Computed values

compound, symmetry, theory, volume [Å³ per atom], measured
tetragonal intermetallic Nb3Au2, I4/mmm, DFT-r2SCAN, 17.7, volume 17.34 Å³/atom (diffraction)